First-principles data

| crystal | space group | case | observed | theory | remark | result |
|---|---|---|---|---|---|---|
| MgNi3S4 | P-43m | +3% shear strain between [001] and [110] | - | r²SCAN | - | N(E) within ~0.2 eV of E_F 0.791 states/eV per atom; strain-induced change in total energy 1.145 meV/atom; σ_shear 0.718 GPa |
| monoclinic ZnN6 | C2, no. 5 | - | ZnN6 (phase not stated): formation enthalpy 50.8 kcal/mol | PET-MAD-S 1.6 (machine-learned potential) | - | heat of formation 0.34 eV per atom |
| CoNi2InSb | P3m1 | - | - | HSE | - | calculated energy gap 0.00 eV |
| tetragonal Sr2ScO3Cl | P4/nmm, no. 129 | uniaxial [110] strain of +1.5% | - | HSE | - | calculated energy gap 5.48 eV |
| hexagonal SrZnSb | P63/mmc, no. 194 | - | - | HSE | - | calculated energy gap 0.00 eV |
| CdGdPtGe2 | I-4m2 | - | - | AM05+U | - | N(E) within ~0.2 eV of E_F 0.212 states/eV per atom; spin polarisation of the electronic states near the Fermi level -7.57 %; largest atomic spin magnetic moment 6.925 μB |
| cubic Mg2Cu6C | Fm-3m, no. 225 | - | - | r²SCAN | - | electron-phonon interaction constant lambda 0.679; mean free path of electrons at 300 K 4.978 nm |
| tetragonal NbNiGe | I4/mmm, no. 139 | - | - | r²SCAN | - | ρ(300 K) 39.6 micro-ohm cm |
| orthorhombic strontium zinc oxide | Pnma, no. 62 | P = 4 GPa | SrZnO2 (Pnma) at ambient pressure: volume 13.90 Å³/atom (diffraction) | r²SCAN+D3(BJ) | - | mean atomic volume 13.1 Å^3/atom |
| K4PdPtH4 | Cmmm | - | - | mBEEF | doubtful | directional harmonic mean hole mass ⟨1/m_h*⟩⁻¹ 1.030 mₑ |
| ScSi2 | Cmcm | - | - | GGA-PBEsol | - | lowest zone-center optical phonon frequency (negative if imaginary) 160.1 cm⁻¹ |
| orthorhombic antimony(III) oxyfluoride | Pna21, no. 33 | - | - | PET-OMat-S+D3(BJ) (machine-learned potential) | - | lowest zone-center optical phonon frequency (negative if imaginary) 55.20 cm⁻¹ |
| ScO2 | P-1 | +1% uniaxial strain along [001] | - | GGA-PBEsol | - | mean atomic volume 10.8 Å^3/atom |
| Ga2B4N3P3 | C222 | - | - | r²SCAN | - | m_e* 0.25 mₑ |
| tetragonal Ti3MoCu2 | P4/mmm, no. 123 | - | - | GGA-PBEsol | - | K_0 152 GPa |
| Pd3CuGa2 | P4/mmm | - | - | GGA-PBEsol | - | N(E) within ~0.2 eV of E_F 0.348 states/eV per atom; ħω_p (directional average) 6.591 eV; basal-plane Drude plasma energy ħω_p 7.324 eV; c-axis unscreened plasma energy 4.798 eV; mean ρ_0 × λ over crystal directions 9.738 10⁻¹⁶ Ω m²; basal-plane resistivity scaling figure of merit (ρ_0λ) 7.855 10⁻¹⁶ Ω m² |
| Hf2ZrTi3N6 | C2/m | -1.6% uniaxial strain along [100] | - | PET-MAD-S 1.6 (machine-learned potential) | - | lowest zone-center optical phonon frequency (negative if imaginary) 109.1 cm⁻¹ |
| rhombohedral MgIn2PbCl6 | R3, no. 146 | - | - | GGA-PBEsol | - | heat of formation -1.22 eV per atom |
| tetragonal MoCuAl2 | P4/mmm, no. 123 | - | - | SCAN | - | magnetization M 0.15 μB/atom |
| HfAgSn2 | P4/mmm | - | - | rMS-RPBEl | - | calculated energy gap 0.00 eV |
| rhombohedral ZrSSe | R-3m, no. 166 | - | ZrSSe (P-3m1): band gap 1.46 eV (single crystal, n-type, approximate) | optB88-vdW | - | calculated energy gap 0.57 eV |
| tetragonal CuHg2AlSe4 | I-4, no. 82 | - | - | SevenNet-l3i5 (machine-learned potential) | - | lowest zone-center optical phonon frequency (negative if imaginary) 32.04 cm⁻¹ |
| orthorhombic silica | Pbca, no. 61 | - | SiO2 (P3221): volume 12.55 Å³/atom (diffraction) | GGA-PBEsol | - | mean atomic volume 8.1 Å^3/atom |
| orthorhombic B5PAsSb3 | Imm2, no. 44 | P = 1 GPa | - | HISS+SOC | - | mean atomic volume 15.3 Å^3/atom |
| orthorhombic Mg3Rh2Cu | Cmmm, no. 65 | - | - | HSEsol | - | Θ_D (elastic) 415.4 K |
| triclinic CsHgBiBr3Cl3 | P1, no. 1 | - | - | r²SCAN+D4 | - | calculated minimum direct band gap 3.222 eV |
| monoclinic Cd2C3 | C2/m, no. 12 | with the lattice vectors of Mg2C3 | - | r²SCAN | - | lowest zone-center optical phonon frequency (negative if imaginary) 96.96 cm⁻¹ |
| tetragonal germania | I41/amd, no. 141 | - | - | HSE | doubtful: it includes the strain energy of another functional's geometry | relative energy vs. the P21/c polymorph 47.77 meV/atom |
| Hg3Ag | Cmmm | - | - | HSE | - | heat of formation 0.05 eV per atom |
| monoclinic Cu2CdSiO4 | C2/m, no. 12 | with the lattice vectors of Cu2ZnSiO4 | - | GGA-PBEsol | - | static ε_r 10.2 |
| hexagonal Mn3N | P6322, no. 182 | - | - | r²SCAN | not the ground state | mean atomic volume 11.5 Å^3/atom |
| MgCaO2 | R-3m | -1.6% biaxial strain in the (0001) plane | - | SevenNet-l3i5 (machine-learned potential) | - | mean atomic volume 11.5 Å^3/atom |